Simulation summary

* α′-Ag$_{3}$In: HSE cell volume per atom 18.7 A^3/atom [expt.: volume = 17.79 Å³/atom (diffraction)]
* monoclinic V$_{2}$S$_{5}$ (vanadium pentasulfide) [P2$_{1}$/m]: rVV10 cell volume per atom 20.9 A^3/atom
* monoclinic Ba$_{2}$SnPbO$_{6}$ [C2/m]: r²SCAN cell volume per atom 14.9 A^3/atom
* tetragonal VW$_{2}$TiSi$_{8}$ [P4/mmm]: r²SCAN cell volume per atom 13.3 A^3/atom
* tetragonal CaCd$_{3}$Zn [I4mm]: GGA-PBEsol cell volume per atom 22.7 A^3/atom
* cubic ordered MgTe$_{0.25}$Se$_{0.75}$ [Pm-3m]: GGA-PBEsol cell volume per atom 21.7 A^3/atom
* tetragonal ZrWMo$_{2}$Si$_{8}$ [P4/mmm]: HSE cell volume per atom 14.0 A^3/atom
* monoclinic ordered K$_{0.5}$Rb$_{0.5}$AlSe$_{2}$ [Pm]: GGA-PBEsol cell volume per atom 33.7 A^3/atom
* B19 TiPt [Pmma]: r²SCAN cell volume per atom 15.4 A^3/atom [expt.: TiPt (Pm-3m): volume = 16.26 Å³/atom (diffraction)]
* orthorhombic BaSrHgSb$_{2}$ [Cmc2$_{1}$]: r2SCAN0+SOC cell volume per atom 35.0 A^3/atom
* Ba2V2Se2OF2 [I4/mmm], +0.75% uniaxial strain along [100]: HSE (remark: not the ground state) cell volume per atom 19.5 A^3/atom
* Ca4S3Se [P4/mmm], at 0.5 GPa: HSE cell volume per atom 23.7 A^3/atom
* cubic FeNbF$_{6}$ [Fm-3m], (001) in-plane biaxial strain of +1%: PET-OMat-S (machine-learned potential) cell volume per atom 17.4 A^3/atom [expt.: unstrained FeNbF6 (R-3): volume = 14.92 Å³/atom (diffraction)]
* monoclinic Ag$_{6}$Zn [C2/m]: GGA-PBEsol cell volume per atom 16.3 A^3/atom
* orthorhombic PdSe$_{2}$F [C222$_{1}$], +3% uniaxial deformation along [100]: MACE-MPA-0 (machine-learned potential) cell volume per atom 20.2 A^3/atom
* B4 magnesium sulfide: PET-OMat-S (machine-learned potential) cell volume per atom 23.1 A^3/atom [expt.: MgS (Fm-3m): volume = 17.61 Å³/atom (diffraction)]
* tetragonal B$_{2}$PAs [P-4m2], 4 GPa: GFN1-xTB (tight binding) cell volume per atom 12.2 A^3/atom
* tetragonal ordered Hg$_{0.8}$Cd$_{0.2}$S$_{0.6}$Se$_{0.4}$ [I4mm]: vdW-DF-cx cell volume per atom 21.2 A^3/atom
* triclinic Li$_{2}$CaMgBrCl$_{5}$ [P1]: r²SCAN cell volume per atom 22.4 A^3/atom
* GeS2 [I-42d], +1.5% biaxial strain in the (001) plane: DFT-LDA (remark: doubtful: it relaxed to a cell whose proportions differ from the given one's by over 8%) cell volume per atom 22.0 A^3/atom [expt.: unstrained GeS2 (I-42d): volume = 22.88 Å³/atom (diffraction)]
* trigonal Hg$_{5}$MgSe$_{2}$Te$_{4}$ [P3m1]: r²SCAN cell volume per atom 33.2 A^3/atom
* rhombohedral Ti$_{3}$Nb$_{3}$Au$_{2}$ [R32]: PET-MAD-S 1.6 (machine-learned potential) cell volume per atom 17.1 A^3/atom
* cubic Rb$_{2}$PbZnF$_{6}$ [Fm-3m], 2.5 GPa: GGA-PBEsol cell volume per atom 16.7 A^3/atom
* orthorhombic Si$_{3}$GeSn$_{2}$ [Imm2]: GGA-PBEsol cell volume per atom 24.9 A^3/atom
* rhombohedral indium monoselenide: r2SCAN+D4 cell volume per atom 29.8 A^3/atom
* trigonal RaP$_{2}$O$_{6}$ [P-31m]: r²SCAN cell volume per atom 12.2 A^3/atom
* orthorhombic ordered HgS$_{0.25}$Se$_{0.5}$Te$_{0.25}$ [Pmm2]: r²SCAN cell volume per atom 30.1 A^3/atom
* In3Al2AsSb4 [R3m]: GGA-PBEsol cell volume per atom 31.0 A^3/atom
* orthorhombic ordered Zn$_{0.25}$Hg$_{0.75}$Te [Amm2]: HISS cell volume per atom 34.9 A^3/atom
* trigonal PdAgNiSn$_{2}$ [P3m1]: rMS-RPBEl cell volume per atom 18.3 A^3/atom
* monoclinic ScSb$_{2}$Se$_{2}$S$_{2}$Br [C2/m], -2% uniaxial deformation along [010]: rVV10 cell volume per atom 25.7 A^3/atom
* HfPt5 [Cmmm]: MACE-MPA-0 (machine-learned potential) cell volume per atom 16.2 A^3/atom